Experiment gives unstrained InAs (zincblende, F-43m) a band gap of 0.35 eV (300 K).
Task: estimate the HSE06 result for ZB InAs ((001) biaxial strain, ε = -3%).
Answer: theoretical band gap E_g 0.48 eV

Task: estimate the PBE result for W6Cr7 (space group R-3m) (-1.5% biaxial strain in the (0001) plane).
Answer: theoretical band gap E_g 0.00 eV

Task: estimate the PBEsol result for InGa2Bi3 (space group P3m1) ((10-10) biaxial strain, ε = +2.25%).
Answer: theoretical band gap E_g 0.00 eV

Q: What does LDA give for Cd3TeS2 (space group Cmc21) (uniaxial ε_[100] = +3.6%, ε_⊥ = 0)?
A: The theoretical band gap E_g is 0.68 eV.

Task: estimate the GW (G0W0 from PBE) result for ordered W0.75Mo0.25Se1.5Te0.5 (space group P3m1).
Answer: theoretical band gap E_g 0.91 eV

Q: What does PBE give for ordered Na0.5K0.5Cl (space group R-3m) (in the NaAgCl2 lattice)?
A: The theoretical band gap E_g is 5.60 eV.

Q: What does WC give for ordered In0.25Ga0.25Al0.5N (space group P3m1) (+1% uniaxial strain parallel to [1-100])?
A: The theoretical band gap E_g is 1.21 eV.

Task: estimate the PBEsol result for YAlO3 (space group R-3c) (+1.5% biaxial strain in the (0001) plane).
Answer: theoretical band gap E_g 4.84 eV

Experiment gives PdS (P42/m) a band gap of 1.6 eV (approximate, n-type).
Task: estimate the PBEsol result for PdS (space group P42/mmc).
Answer: theoretical band gap E_g 0.00 eV

Task: estimate the HSE06@PBE result for Sr2NCl (space group R-3m) (-4.5% biaxial strain in the (0001) plane).
Answer: theoretical band gap E_g 3.03 eV

Task: estimate the SCAN result for ZnSiN2 (space group Ima2).
Answer: theoretical band gap E_g 0.00 eV

As measured, ZrO2 (phase not stated) has a band gap of 5.8 eV.
Q: What does HSE03 give for anatase-type ZrO2 (space group I41/amd)?
A: The theoretical band gap E_g is 5.38 eV.

Q: What does HSE06 give for ordered Ba0.5Sr0.5HfO3 (space group P4/mmm) (-2% uniaxial strain parallel to [010])?
A: The theoretical band gap E_g is 5.08 eV.

In the lab, Cd2ZnSe3 (alloy, P63mc) shows a band gap of 1.99 eV (295 K, photoluminescence).
Task: estimate the GW (G0W0 from PBE) result for Cd2ZnSe3 (space group P3m1).
Answer: theoretical band gap E_g 1.37 eV

Q: What does PBE give for Rh2AgCu3 (space group Pm)?
A: The theoretical band gap E_g is 0.00 eV.

Q: What does PBEsol give for AlGa2P3 (space group I-4m2)?
A: The theoretical band gap E_g is 1.47 eV.

In experiments on GaTe (monoclinic, C2/m), the band gap is 1.7 eV.
Q: What does HSE06@PBE give for epsilon-GaTe?
A: The theoretical band gap E_g is 0.68 eV.

Task: estimate the HSE03 result for ordered InTe0.25Se0.25S0.5 (space group P3m1) (under biaxial strain of +3% in the (0001) plane, other dimensions fixed) (remark: doubtful: the step to a band edge, which was taken from another method's bands, may not hold here).
Answer: theoretical band gap E_g 0.42 eV

Task: estimate the r2SCAN result for KScSn2O6 (space group Amm2) (pressurized to 8 GPa).
Answer: theoretical band gap E_g 2.70 eV

Q: What does r2SCAN give for PbSi7C8 (space group P3m1) (-3% uniaxial strain along [0001])?
A: The theoretical band gap E_g is 0.33 eV.

Q: What does PBE+SOC give for AlBN2 (space group P3m1) (at 4 GPa)?
A: The theoretical band gap E_g is 4.16 eV.

Q: What does HSE06@PBE give for LiOH (space group P4/nmm) ((001) biaxial strain, ε = -1%)?
A: The theoretical band gap E_g is 6.20 eV.

Q: What does HSE06@PBE give for SnGeSi6O16 (space group C2) (+1% biaxial strain in the (010) plane)?
A: The theoretical band gap E_g is 5.85 eV.

Experiment gives NaBr (NaCl structure, Fm-3m) at ambient pressure a band gap of 7.5 eV (approximate value).
Task: estimate the GW (G0W0 from PBE) result for rock-salt NaBr (space group Fm-3m) (pressurized to 8 GPa).
Answer: theoretical band gap E_g 7.20 eV